First-principles data

- tetragonal Al₅PSb₄ (I4̄): DFT (PBEsol) volume 27 Å³ per atom
- tetragonal ZnY₅ (P4/mmm): r2SCAN+rVV10 volume 29 Å³ per atom
- orthorhombic GaInSc₂N₄ (Cmmm), (100) in-plane biaxial strain of +2.4%: PET-MAD-S 1.6+D3(BJ) (machine-learned potential) volume 12 Å³ per atom
- cubic RuWTa₂ (F4̄3m): DFT (r2SCAN) volume 16 Å³ per atom
- monoclinic SnI₃ (C2/m): HSE06+D3 volume 53 Å³ per atom
- orthorhombic Hf₂SnSiO₈ (Immm): DFT (r2SCAN) volume 11 Å³ per atom
- orthorhombic Li₂Na₄PSb (Amm2): DFT (r2SCAN) volume 24 Å³ per atom
- La2Ga2TeSe3 (Pm): hybrid DFT (HSE06) volume 26 Å³ per atom
- trigonal Al₂In₄PSb₅ (P3m1): DFT (r2SCAN) volume 32 Å³ per atom
- rhombohedral Mo₂W₃Ta₂ (R3̄m): r2SCAN+SOC volume 16 Å³ per atom
- tetragonal Ag₂Ni (I4/mmm): HSEsol volume 14 Å³ per atom
- antiperovskite InCe₃N: MACE-MPA-0 (machine-learned potential) volume 24 Å³ per atom
- tetragonal AlCd₂KS₄ (I4̄2m): DFT (PBEsol) volume 24 Å³ per atom
- tetragonal MoVTa₁₀ (I4/mmm): MACE-MPA-0 (machine-learned potential) volume 18 Å³ per atom
- 2H-CuYO₂, +0.8% axial strain in the [0001] direction: MS-B86bl volume 16 Å³ per atom
- ilmenite-type zinc metasilicate, -2.25% axial strain in the [11̄00] direction: hybrid DFT (HSE06) volume 9 Å³ per atom [observed: unstrained ZnSiO3 (C2/c): volume = 11.05 Å³/atom (diffraction)]
- tetragonal lithium oxide (P4₂/mnm): DFT (LDA) volume 9 Å³ per atom [observed: Li2O (Fm-3m): volume = 8.26 Å³/atom (diffraction)]
- rhombohedral Al₄GaAsSb₄ (R3m): TM volume 28 Å³ per atom
- cubic lithium thioantimonate (P4̄3m), (001) in-plane biaxial strain of -0.5%: SCAN+rVV10 volume 21 Å³ per atom
- Ba4CaTe5 (I4/mmm): r2SCAN+SOC volume 42 Å³ per atom
- monoclinic AuAgY₂S₄ (Pm): r2SCAN+D3(BJ) volume 23 Å³ per atom
- SnPb2GeSe8 (P2/m): r2SCAN+rVV10 volume 27 Å³ per atom
- orthorhombic zirconium germanate (Cmmm): rigid-ion Morse (force field) volume 11 Å³ per atom [observed: ZrGeO4 (I41/a): volume = 10.41 Å³/atom (diffraction)]
- cubic W₄NbSc (F4̄3m): SCAN volume 17 Å³ per atom
- monoclinic BiMgSbF₈ (Cm): vdW-DF2 volume 15 Å³ per atom
- orthorhombic CoIrMoW (Pmmm): PET-OMat-S (machine-learned potential) volume 14 Å³ per atom
- ordered chalcopyrite zinc tin phosphide, +3% axial strain in the [110] direction: DFT (r2SCAN) volume 23 Å³ per atom
- rhombohedral CdBaSe₂O₆ (R3̄): SevenNet-0+D3(BJ) (machine-learned potential) volume 17 Å³ per atom [observed: CdBaSe2O6 (Pnma): volume = 16.10 Å³/atom (273 K, diffraction)]
- MgZrBi (P4/nmm): DFT (PBEsol) volume 24 Å³ per atom
- rhombohedral CoNiO₂ (R3̄m): hybrid DFT (HSE06) volume 9 Å³ per atom
- hexagonal AgScO₂ (P6₃/mmc), (0001) in-plane biaxial strain of +1%: DFT (r2SCAN) volume 14 Å³ per atom
- HfTi5C3N3 (P4mm): DFT (r2SCAN) volume 10 Å³ per atom